Within r²SCAN+U, with HSE06's ε∞, Li₂MnTi₃O₈ (space group P31c) is found to have an εs of 31.9.
AcGaO₃ (space group Pm3̄m) was studied in HSE, where its theoretical Eg^dir equals 5.04 eV.
MoO(PO₄) (space group P4/n) was studied in r²SCAN+U+rVV10, where its 4-phonon to total scattering rate ratio τ_4ph⁻¹/τ_tot⁻¹ for heat-carrying modes (phonon BTE, r2SCAN+U, 300 K) equals 6.0 % and its MFP above which phonons contribute half of κL at 300 K from the Boltzmann transport equation with r²SCAN+U equals 44.1 nm.
Sc₃Ni₄Ge₄ (space group Immm) was studied in r²SCAN, with independent particles, where its k (film, λ = 365 nm) equals 2.28 and its Re(ñ) of the film at 365 nm equals 2.42.
Within HSE06 with spin-orbit coupling where it matters, over all directions, ZrGe₂O₆ (space group P4₂/mnm) is found to have an electron band mass of 0.75 m0.
Within HSE, Gd₃MgO (space group Pm3̄m) is found to have a theoretical band-gap energy of 0.00 eV.
Within r²SCAN+U, GeV₂O₆ (space group P1̄) (remark: the magnetic order is undecided) is found to have a net spin moment of 0.22 μ_B/atom.
The (100) surface of MnAu₃Al (space group P2₁/m) was studied in r²SCAN, where its specific surface energy equals 1.04 J/m2.
Within r²SCANh, CdGaSbS (space group R3m) is found to have a theoretical band-gap energy of 0.99 eV.
Rb2Mg2S3 (space group C2/m) was studied in HSE, where its theoretical Eg^dir equals 3.38 eV, its ρ equals 2.68 g/cm³ and its formation energy with respect to competing phases equals 15 meV/atom.
T2-MgAl₂C₂ was studied in r²SCAN, where its cell volume per atom equals 11.4 Å3/atom. Experimentally, it has a volume of 11.49 Å³/atom (298 K, diffraction).
Within LDA, the (101̄0) surface of Sc₆ZnTe₂ (space group P6̄2m) is found to have an electron work function of 3.67 eV.
Pt4B3 (space group C2/c) was studied in r²SCAN, from the optical spectrum, where its free-carrier plasma energy equals 4.66 eV.
SrZnCo(PO₄)₂ (space group P1̄) was studied in r²SCAN+U (remark: without scattering by spins), where its lattice thermal conductivity along the a axis at 300 K from the Boltzmann transport equation with r2SCAN+U equals 2.43 W/mK, its b-axis lattice thermal conductivity κl at T = 300 K from Boltzmann transport theory at the r²SCAN+U level equals 2.17 W/mK, its κph ∥ c (300 K, BTE, r2SCAN with Hubbard U) equals 2.15 W/mK, its largest principal value of the r2SCAN+U BTE lattice thermal conductivity tensor at 300 K equals 2.49 W/mK and its average κL at 300 K without isotope scattering (r2SCAN+U, phonon BTE) equals 2.25 W/mK.
Sr2Pd3As3 (space group Immm) was studied in isotropic Eliashberg theory in r²SCAN, where its Tc from the isotropic Eliashberg equations using r2SCAN with any SOC correction applied equals 0.4 K.
Within r²SCAN, the (100) surface of indium(II) sulfide (space group Pnnm) (remark: perhaps lowered by a distortion) is found to have a specific surface energy of 0.45 J/m2.
Within Boltzmann transport at a constant relaxation time (r²SCAN's bands fitted to HSE06's, with spin-orbit coupling), ThOTe (space group P4/nmm) (temperature: 600, bands: hse06) is found to have a Seebeck coefficient S at 600 K and zero doping of 27 μV K⁻¹.
Within r²SCAN, barium manganese arsenide (space group I4/mmm) is found to have a cell volume per atom of 23.4 Å3/atom.
CrVO4-type VPO4 (space group Cmcm) (temperature: 300) was studied in Boltzmann equation in the hybrid HSE06, where its HSE06 mean relative line width of the phonon modes at 300 K from the Peierls-Boltzmann equation equals 0.91 % and its κC/(κP + κC) at 300 K (phonon BTE, HSE06) equals 1.13 %.
strontium boroarsenate (space group P3₁) was studied in r²SCAN, where its r2SCAN Boltzmann-transport lattice thermal conductivity κl along the best-conducting direction at 300 K equals 3.60 W/mK.
Within PBEsol, for the best-conducting or the mean polarisation, Pd₅InAl₂ (space group I4/mmm) (wavelength: 633, thickness: 10) (remark: above a zero of ε1 at 3.65 eV that is too damped to count) is found to have an energy of the lowest-lying plasmon mode for the most conducting or the mean polarization of 14.36 eV.
The (211) surface of In₅Bi₂Te (space group I4/mcm) was studied in r²SCAN+rVV10, where its specific surface energy equals 0.44 J/m2.
Within HSE, Ba₂Ag₂Se₃ (space group C2/m) is found to have a theoretical band-gap energy of 2.05 eV.
ZrNiIn (space group P6̄2m) was studied in r²SCAN, where its net spin moment equals 0.00 μ_B/atom.